First-principles data

1. AlGa₅P₆ in Pm, No. 6, ε_biax = -3% in the (001) plane: HSE06@PBE calculated smallest direct gap 1.895 eV
2. MoWS₃Se in P3m1, No. 156: GW (G0W0 from LDA) (remark: doubtful) calculated smallest direct gap 2.045 eV
3. MoSe2, sheet: PBEsol+SOC calculated smallest direct gap 1.488 eV
4. Si₂CO₆ in C222, No. 21: r²SCANh calculated smallest direct gap 7.678 eV
5. GeSi5C6 in P3m1: HSE06@PBE calculated smallest direct gap 4.148 eV
6. wurtzite InN in P63mc, +3% biaxial strain in the (0001) plane, other dimensions held: HSEsol (remark: doubtful: the step to a band edge, which was taken from another method's bands, may not hold here) calculated smallest direct gap 0.375 eV; vs experimental value: unstrained InN (P63mc): band gap 0.7 eV (photoluminescence)
7. In3ScN4 in Pm, on the lattice of In3AlN4: HSE06 calculated smallest direct gap 1.944 eV
8. GaInS₂ in P6̄m2, No. 187, ε_biax = +2% in the (0001) plane: HSE06 calculated smallest direct gap 1.543 eV